First-principles data

r²SCAN predicts that VNbC2 (space group P-6m2) has a ρ(300 K) of 25.9 μΩ-cm.
revPBE predicts that ZnTe (-0.8% (001) biaxial strain) (remark: without LO-TO splitting) has a highest-frequency Γ mode without LO–TO splitting of 163 1/cm. Experiment gives unstrained ZnTe (zinc blende, F-43m) a highest zone-centre phonon of 177 cm⁻¹ (single crystal, 300 K, off-resonance Raman).
r²SCAN gives SrHgO2 (space group R-3m) (-0.75% biaxial strain in the (0001) plane) a unit-cell parameter a of 3.811 Å, a unit-cell edge length c of 19.25 Å, a density ρ of 6.586 g/cm³, a mean nearest-neighbour (NN) spacing of 2.117 Å, a shortest Sr nearest-neighbour distance of 2.519 Å and a longest Sr–neighbour distance in the first coordination sphere of 2.519 Å.
PBE0 gives CsCl-type RbBr (space group Pm-3m) a calculated band gap of 6.00 eV. When RbBr (rocksalt, Fm-3m) is measured, the band gap is 7.4 eV.